With BLYP, we obtain for AsCV2 (P63/mmc, hexagonal) a lattice parameter a of 3.170 Å and a c of 11.471 Å. Measurements on AsCV2 (P63/mmc) find a = 3.11, c = 11.3 Å (MAX phase).
With vdW-DF-cx, we obtain for LaPt (Cmcm) a lattice parameter a of 3.930 Å, a unit cell dimension b of 11.012 Å and a c of 4.520 Å. Experiment gives it a = 3.974, b = 11.037, c = 4.558 Å (on the paper's own axes).
With vdW-DF-cx, we obtain for CsLiSO4 (Pnma) a lattice parameter a of 8.612 Å, a unit cell dimension b of 5.476 Å and a c of 9.623 Å. In the lab, it shows a = 8.82, b = 5.456, c = 9.456 Å (diffraction, on the paper's own axes).
With revPBE+D3, we obtain for Tl-2212 (Ba2CaCu2O8Tl2) a lattice parameter a of 3.857 Å and a c of 29.972 Å. When it is measured, a = 3.856, c = 29.26 Å (Tl2212, oxygen content 8+δ).
With rev-vdW-DF2, we obtain for zinc blende BeSe (F-43m, cubic) a lattice parameter a of 5.164 Å. In the lab, BeSe (F-43m) shows a = 5.11 Å (zincblende).
With r2SCAN+D4, we obtain for KTP-type O5PRbTi a lattice parameter a of 12.944 Å, a unit cell dimension b of 6.507 Å and a c of 10.524 Å. As measured, O5PRbTi (Pna21) has a = 12.963, b = 6.503, c = 10.562 Å (293 K, diffraction, on the paper's own axes).
Calculations on chalcopyrite AgFeSe2 (I-42d, tetragonal) with GGA-PBE yield a lattice parameter a of 5.917 Å and a c of 11.037 Å.
With SCAN, we obtain for CsO3V (Pbcm, orthorhombic) a lattice parameter a of 5.427 Å, a unit cell dimension b of 12.231 Å and a c of 5.771 Å. In the lab, CsO3V (Pbcm) shows a = 5.393, b = 12.249, c = 5.786 Å (diffraction, on the paper's own axes).